Calculated properties

## V3Zn6Al2Ga (space group C2/m, monoclinic), 6 GPa
PET-OMAD-S (machine-learned potential) results
volume per atom: 13.0 Å^3/atom

## Ca2MnO3 (space group P-3m1, trigonal)
PBEsol results
volume per atom: 12.5 Å^3/atom

## Y6Ge3Se2S (space group C2/m, monoclinic), ε_biax = +0.75% in the (001) plane
PBEsol results
volume per atom: 23.7 Å^3/atom

## indium mononitride (space group F-43m, cubic)
SevenNet-0 (machine-learned potential) results
volume per atom: 16.2 Å^3/atom
expt.: InN (P63mc): volume = 15.39 Å³/atom (diffraction)

## CaAuF5 (space group P-1, triclinic)
B3LYP results
remark: doubtful: it relaxed to a cell whose proportions differ from the given one's by over 8%
volume per atom: 19.4 Å^3/atom

## Ga3AlSeTe3S2 (space group Cm, monoclinic)
PBEsol results
volume per atom: 26.6 Å^3/atom

## Ag2GeSiTe4 (space group Fmm2)
PBEsol results
volume per atom: 29.6 Å^3/atom

## C2Ge7Si3 (space group P3m1, trigonal)
vdW-DF3-opt2 results
volume per atom: 18.5 Å^3/atom